Computed values

compound  symmetry  case  method  remark  E_vac − E_VBM [eV]  measured
B1 YN (110)  -  d_slab = 6.9 Å  DFT-PBE  -  2.86  -
Cd1 Mn1 Se1 Te1 (11-20)  R3m, no. 160  d_slab = 6.5 Å  DFT-PBEsol  not the ground state  4.61  -
Mg3 P2 (11-20)  P-3m1, no. 164  d_slab = 8.3 Å  DFT-PBEsol  -  4.37  -
hexagonal CdSe (10-10)  -  d_slab = 14.9 Å  WC  -  5.74  CdSe (P63mc): ionisation energy = 6.6 eV (photoemission threshold)
In1 Te1  P6_3/mmc, no. 194  nanosheet, 1-layer slab  PBE+D3(BJ)  -  5.47  -
ordered Ge0.5Si0.5O2 (100)  P-42_1m, no. 113  d_slab = 8.6 Å  HSE06@PBE  -  9.85  -
ordered In0.6Ga0.4P0.6As0.4 (100)  Imm2, no. 44  d_slab = 4.1 Å  RPBE  -  4.99  -
Sn2SSe3  Pm  sheet, 2 layers  PBEsol+D3  doubtful  5.92  -
chalcopyrite CuAlS2 (110)  -  d_slab = 3.8 Å  PW91+U  -  6.48  -
rutile SnO2 (110)  P4_2/mnm, no. 136  d_slab = 6.8 Å  DFT (LDA)  -  7.97  SnO2 (rutile, P42/mnm): ionisation energy = 8.5 eV
Cl3 Cr1  -  nanosheet  WC  -  6.63  -
orthorhombic Ca2Ge (010)  -  d_slab = 7.2 Å  DFT (LDA)  -  2.71  -
Ga1 In1 N1 Sb1 (11-20)  R3m, no. 160  d_slab = 7.7 Å  DFT-r2SCAN  -  4.66  -
Li4AgCl5  I4/mmm  (100) surface, 5.6 Å film  DFT-PBE  -  4.78  -
B1 N1  -  Si substituting for B (SiB) in a sheet, Si doping level: 25%  DFT-PBEsol  doubtful  4.53  -
O4 Ta1 Y1 (100)  I-4m2, no. 119  d_slab = 4.0 Å  DFT-HSE06  -  8.11  -
ordered Hf0.5Ti0.5Se2  C2/m, no. 12  nanosheet, 2 monolayers  DFT-r2SCAN  -  5.57  -
Bi1 Br2 Cl2 Li1  Cmmm, no. 65  nanosheet, 3 monolayers  PBEsol+D3(BJ)  -  6.73  -
O5 Ta2 (010)  Cmmm, no. 65  d_slab = 6.6 Å  optB88-vdW  -  5.69  -
scheelite ZrGeO4 (001)  -  d_slab = 10.7 Å  DFT-PBE  -  7.50  -
Ba2 O4 Sn1 (001)  I4/mmm, no. 139  d_slab = 13.4 Å  WC  -  3.44  -
Si2N2O  Cmc21  (110) surface, 14.1 Å film  DFT-PBEsol  -  6.76  -
Ge2 Si1 (100)  I-4m2, no. 119  4.0 Å thick hydrogen-passivated film  vdW-DF2  -  5.27  -
NaCl-type BaTe (110)  -  d_slab = 17.5 Å  DFT-PBEsol  -  3.98  BaTe (cubic, Fm-3m): ionisation energy = 4.8 eV (298 K, photoelectric threshold)
Cu2 O1 (111)  Pn-3m, no. 224  d_slab = 9.9 Å  PBEsol+D3  -  5.01  ionisation energy = 5.78 eV ((111) face, 90 K, 6 eV laser photoemission)
Ge1 O4 Ti1 (100)  Cmmm, no. 65  d_slab = 9.6 Å  r2SCAN+rVV10  -  7.81  -
As2 K4 Zn1 (11-20)  R-3m, no. 166  d_slab = 11.4 Å  PBEsol+D3(BJ)  -  2.27  -
P2 Pd1 (100)  C2/c, no. 15  d_slab = 5.9 Å  HSE06@PBE  doubtful: the step to a band edge, which was taken from another method's bands, may not hold here  5.34  -
TlTaS3  Pnma  (010) surface, 5.2 Å film  DFT-r2SCAN  -  6.46  -
ordered Sn0.5Si0.5O2 (010)  Cmmm, no. 65  d_slab = 6.5 Å  DFT-r2SCAN  -  7.84  -
B1 GaN (001)  -  d_slab = 12.8 Å  r2SCAN+D3(BJ)  -  4.91  GaN (P63mc): ionisation energy = 7.5 eV (p-type; sum of electron affinity and band gap)
anatase (TiO2)  -  (110) face, d_slab = 5.3 Å  DFT-PBEsol  -  7.26  TiO2 (anatase, I41/amd): ionisation energy = 7.3 eV (valence band maximum relative to vacuum)